Q: What does HSE06 give for a Li_Mg center in MgYAlGe2 (P3m1) (with 25% lithium)?
A: The near-Fermi-level density of states (DOS, window half-width ≈ 0.4 eV) is 0.162 states/eV per atom.

Q: What does r²SCAN give for SnSSe (I2_12_12_1)?
A: The computed largest energy gap near the Fermi level is 1.998 eV and the computed HOMO-LUMO gap is 1.998 eV.
Measurements on SnSSe (alloy, P-3m1) find a band gap of 1.59 eV (nanostructure, diffuse reflectance).

Q: What does HSE06 give for an Al_Ge center in HfRu2Ge (Fm-3m) (1 out of 8)?
A: The near-Fermi-level density of states (DOS, window half-width ≈ 0.4 eV) is 0.099 states/eV per atom.

Task: estimate the GGA-PBEsol result for SrNi3O4 (Pm-3n).
Answer: atomic volume 10.5 Å3/atom

Q: What does HSE06 give for a neutral Ni vacancy in WPt6Ni (P4/mmm) (32-atom cell)?
A: The near-Fermi-level density of states (DOS, window half-width ≈ 0.4 eV) is 0.484 states/eV per atom, the degree of spin polarisation around EF is -13.48 % and the largest local spin magnetic moment μ_spin is 1.059 μB.

Task: estimate the r²SCAN+D3(BJ)-ATM result for Ga3Al3P4As2 (Pm).
Answer: computed largest energy gap near the Fermi level 1.733 eV and computed HOMO-LUMO gap 1.733 eV

Task: estimate the r²SCAN result for the AuCu3Al2(001) surface (I4_1/amd) (slab thickness = 17.2 Å).
Answer: average nearest-neighbor distance 2.613 angstrom, geometric slab thickness excluding atomic radii 15.39 angstrom and shortest interatomic contact 2.520 angstrom

Q: What does r²SCAN give for Au8Ga2Sb (C2/m) (remark: doubtful: the k-mesh, or the interpolation on it, may be too coarse)?
A: The near-Fermi-level density of states (DOS, window half-width ≈ 0.4 eV) is 0.297 states/eV per atom.